With DFT-PBEsol, we obtain for rhombohedral RbErS$_{2}$ [R-3m, rhombohedral] (ε = +2% along [1-100], all other strain components zero) a net magnetic moment of 0.75 μB/atom.
With DFT-PBEsol, we obtain for MoCu8 [I4/mmm] a density of states within about 0.2 eV of the Fermi level of 0.502 states/eV per atom.
Calculations on tetragonal V$_{8}$Cr [I4/mmm, tetragonal] with DFT-PBEsol yield a lowest optical phonon at the zone centre (negative if imaginary) of 161.0 cm⁻¹.
With DFT-r2SCAN, we obtain for monoclinic Cd$_{2}$Zn$_{3}$Se$_{3}$Te$_{2}$ [Cm, monoclinic] a mean electron effective mass of 0.10 m_e.
Calculations on 5H-BaCrO3 [P-3m1] with DFT-r2SCAN (remark: not the ground state) yield a volume of 12.6 Å³/atom.
Calculations on rhombohedral TiBi$_{2}$FeO$_{6}$ [R-3, rhombohedral] with DFT-PBEsol yield a density of states within about 0.2 eV of the Fermi level of 0.382 states/eV per atom, a spin polarisation near the Fermi level of -99.71 % and a largest spin moment on one atom of 3.572 μB.
With DFT (LDA), we obtain for hexagonal PtSSe [P6$_{3}$mc, hexagonal] (remark: doubtful: the gap is so narrow that the bands may be crossed or inverted) a computed smallest direct gap of 0.653 eV.
Calculations on monoclinic Pb$_{5}$S$_{6}$ [C2/m, monoclinic] with DFT-r2SCAN yield a density of states within about 0.4 eV of the Fermi level of 0.486 states/eV per atom.
When Na4TeO5 (P-1) is measured, the volume is 11.88 Å³/atom (diffraction). Calculations on tetragonal Na$_{4}$TeO$_{5}$ [I4, tetragonal] with PET-OMAD-S (machine-learned potential) yield a volume of 13.2 Å³/atom.
With DFT-r2SCAN, we obtain for cubic ScNbMnFe [P-43m, cubic] (remark: doubtful: it includes the strain energy of another functional's geometry) an energy relative to the F-43m order of -19.49 meV/atom.
Calculations on Au4In3Sb [Fmmm] with DFT (LDA) yield a density of states within about 0.4 eV of the Fermi level of 0.397 states/eV per atom.
With DFT-r2SCAN, we obtain for rhombohedral Sc$_{3}$InAlN$_{5}$ [R3m, rhombohedral] (under 4 GPa) a lattice constant a of 3.144 Å, a lattice constant c of 38.13 Å, a density of 5.292 g/cm³, a mean distance to the nearest neighbour of 2.197 Å, a shortest distance from Sc to its first shell of neighbours of 2.210 Å and a longest distance from Sc to its first shell of neighbours of 2.235 Å.
Calculations on cubic KBaBi [F-43m, cubic] with DFT (LDA) yield a mean electron effective mass of 0.19 m_e.
With DFT (LDA), we obtain for orthorhombic Hf$_{2}$CoAl$_{3}$ [Cmmm, orthorhombic] a density of states within about 0.2 eV of the Fermi level of 0.741 states/eV per atom.
With PET-MAD-S 1.6 (machine-learned potential), we obtain for V5Tl [Cmmm] a lowest optical phonon at the zone centre (negative if imaginary) of 87.16 cm⁻¹.
With SG4, we obtain for tetragonal WSbBi [I4/mmm, tetragonal] ([001] axis strained uniaxially by -0.8%) a density of states within about 0.2 eV of the Fermi level of 0.481 states/eV per atom.